{"compound": "beta-PbO", "method": "r²SCAN", "net moment [μB per atom]": 0.0}
{"compound": "Lu3RhPt2Sn3", "space_group": "P-62m", "method": "r²SCAN", "energy of formation [eV per atom]": -1.1}
{"compound": "LiAlV4O6", "space_group": "C2/m", "method": "r2SCAN+U", "theoretical band gap [eV]": 2.5}
{"compound": "intermetallic SrGdBi", "space_group": "I4/mmm, tetragonal", "method": "r2SCAN+rVV10", "density [g/cm³]": 7.29, "energy above competing phases [meV/atom]": 9, "cohesive energy [eV/atom]": 3.84, "states at Fermi level [per eV per atom]": 0.52}
{"compound": "filled skutterudite YFe4P12", "method": "r²SCAN", "volume [Å³ per atom]": 14}
{"compound": "Ag8Te5Se3", "space_group": "P1, triclinic", "method": "GGA-PBE", "net moment [μB per atom]": 0.0}
{"compound": "intermetallic CeNi2Sn2", "space_group": "I4/mmm, tetragonal", "method": "r²SCAN", "net moment [μB per atom]": 0.0}
{"compound": "Na7Zn2Te (sodium zinc telluride)", "space_group": "R3m, rhombohedral", "method": "GGA-PBE", "density [g/cm³]": 2.29, "energy above competing phases [meV/atom]": 60, "cohesive energy [eV/atom]": 1.46, "states at Fermi level [per eV per atom]": 0.29}
{"compound": "SrRhCu4", "space_group": "Cmmm", "method": "r²SCAN", "energy of formation [eV per atom]": -0.1}
{"compound": "Co2RhCl6 (cobalt rhodium chloride)", "space_group": "Pnnm, orthorhombic", "method": "r²SCAN", "net moment [μB per atom]": 0.0}
{"compound": "NaGaH4 (sodium gallium hydride)", "space_group": "P6_222, hexagonal", "method": "r²SCAN", "shear modulus [GPa]": 9, "Young's modulus [GPa]": 22}
{"compound": "Ba3IrBr3", "space_group": "Pm-3m", "method": "r2SCAN+rVV10", "energy of formation [eV per atom]": -1.6}
{"compound": "zinc-blende GaP", "method": "GGA-PBE", "volume [Å³ per atom]": 21, "experiment": "volume 20.24 Å³/atom (diffraction)"}
{"compound": "V4C2N", "space_group": "P4122", "method": "r²SCAN", "energy of formation [eV per atom]": -0.8}
{"compound": "Sr2MgUO6", "space_group": "P21/c", "system": "ion: Sr, by: vacancy", "method": "the learned potential PET-OMat (on structures that it relaxed and DFT didn't)", "migration barrier for Sr by vacancies, by a learned potential [eV]": 2.87, "migration barrier for Sr by vacancies in all three directions, by a learned potential [eV]": 2.88}
{"compound": "Lu2ReO5 (lutetium rhenium oxide)", "space_group": "C2/m, monoclinic", "method": "r²SCAN", "shear modulus [GPa]": 75, "Young's modulus [GPa]": 197}
{"compound": "BeB2O4", "space_group": "Cc, monoclinic", "method": "r²SCAN", "density [g/cm³]": 3.16, "cohesive energy [eV/atom]": 6.61}
{"compound": "Fr2IBr5", "space_group": "P21/m", "method": "r2SCAN+rVV10", "density [g/cm³]": 4.97, "energy above competing phases [meV/atom]": 7}
{"compound": "NiGaO(AsO4)", "space_group": "C2/c, monoclinic", "method": "HSE", "largest atomic moment [μB]": 1.72, "magnetisation [T]": 0.00, "lead of parallel spins over the best other order [meV per magnetic atom]": -1}
{"compound": "LaTiTaO6 (lanthanum titanium tantalum oxide)", "space_group": "P-31c, trigonal", "method": "HSE", "theoretical least direct gap [eV]": 5.34, "density [g/cm³]": 6.35, "energy above competing phases [meV/atom]": -9}
{"compound": "V2TeI2", "space_group": "P-3m1, trigonal", "method": "r2SCAN+rVV10", "net moment [μB per atom]": 0.0}
{"compound": "C15 HfCo2", "space_group": "Fd-3m", "system": "double counting: fixed, kelvin: 600", "method": "PBEsol+DMFT at 600 K with a fixed double counting", "magnetic ions' share of the states at the poorer edge of the gap by DMFT, taken as 0 if there is no gap or a wide band sets it [%]": 0.0}
{"compound": "Tl3SbTe3", "space_group": "R3m", "method": "r2SCAN+rVV10", "energy of formation [eV per atom]": -0.2}
{"compound": "intermetallic ScMgPt2", "space_group": "I4/mmm, tetragonal", "method": "r²SCAN", "theoretical band gap [eV]": 0.0}